orthorhombic ordered MgNi₂As₀.₅P₁.₅ [Amm2], [100], [001] shear strain component = +3.6% by HSE06 → average DOS within approximately ±0.2 eV of the Fermi level 0.294 states/eV per atom, E(ε) − E(0) 1.367 meV/atom, σ_shear 0.936 GPa
AgInTe2 [P-4m2] by revTPSS (remark: doubtful: the gap is so narrow that the bands may be crossed or inverted) → theoretical VBM–CBM gap 0.02 eV; vs measured: AgInTe2 (I-42d): band gap = 0.96 eV
tetragonal Ba₂CaAu [P4/mmm] by LDA → average DOS within approximately ±0.2 eV of the Fermi level 0.932 states/eV per atom, average electron speed at the Fermi level 3.267 10⁵ m/s, isotropically averaged Drude plasma energy 3.138 eV, intraband plasma frequency ωp (E ∥ ab) 3.384 eV, free-carrier plasma energy in the c direction 2.578 eV, orientation-averaged ρλ product 20.06 10⁻¹⁶ Ω m²
MgCu2SiS4 [Pmn21] by HSE06 → theoretical smallest valence-to-conduction band gap at the same k-point 3.104 eV; vs measured: band gap = 3.2 eV (powder, UV/Vis/NIR diffuse reflectance)
GeIBr2 [C2/m], at 4 GPa by r²SCAN+rVV10 → V/N 30.0 A^3/atom
monoclinic ordered SrMgSi₀.₂₅Ge₀.₇₅ [Pm] by HSE06 → theoretical VBM–CBM gap 0.37 eV
tetragonal In₂SnTe [I-42d] by PBEsol → C44 20.61 GPa, Poisson's ratio (Hill) 0.310, longitudinal acoustic velocity (polycrystalline average) 3.204 km/s, transverse wave speed cT in a polycrystalline solid 1.681 km/s, Debye characteristic temperature from elastic data 169.7 K
orthorhombic ordered Mg₀.₂Hg₀.₈S₀.₂Te₀.₈ [Imm2], [001] axis strained uniaxially by -2% by N12 → E(ε) − E(0) 0.911 meV/atom, uniaxial stress (+ tensile, − compressive) -0.412 GPa
tetragonal Fe₅S₄ [I4/m] by HSE06 → theoretical VBM–CBM gap 0.00 eV
Y2InN [P63/mmc] by PET-OMat-S (machine-learned potential) → formation energy from the elements -1.10 eV/atom
orthorhombic Pb₇CdTe₈ [Pmmm] by PET-OMAD-S (machine-learned potential) → lowest zone-centre optic mode frequency (negative when imaginary) -34.63 cm^-1
LuNiSiN [P4/nmm] by PBEsol+DMFT → largest long-lived d-shell local moment in the paramagnetic state 0.057 μ_B, largest instantaneous d-shell moment m_inst 0.974 μ_B, effective mass enhancement 1.121